Computed values

Ba8SbP3 (Amm2) was studied in HSE06, where its theoretical energy gap equals 0.00 eV.

Nb2CuCS2 (P3m1) (-1.5% (11-20) biaxial strain, out-of-plane dimension fixed) was studied in rev-vdW-DF2, where its theoretical energy gap equals 0.00 eV.

ordered Hf0.5Ti0.5Ir3 (Fm-3m) was studied in optB88-vdW, where its theoretical energy gap equals 0.00 eV.

In the lab, unstrained BN (cubic, F-43m) shows a band gap of 6.2 eV (indirect). c-BN ((111)-plane biaxial strain: -1%) was studied in GFN1-xTB (tight binding), where its theoretical energy gap equals 9.73 eV.

Pd2PtTe3Se3 (R3) was studied in HSE06, where its theoretical energy gap equals 0.00 eV.

In experiments on Sn (I41/amd), the band gap is 0 eV (a metal, no gap). Within HSE06, white tin (Sn) is found to have a theoretical energy gap of 0.00 eV.

In experiments on Y2BiO2 (I4/mmm), the band gap is 0 eV (a metal, no gap). Within HSE12s, Y2BiO2 (I4/mmm) is found to have a theoretical energy gap of 0.00 eV.

RbNiSe2 (I-4m2) was studied in rev-vdW-DF2+SOC, where its theoretical energy gap equals 0.00 eV.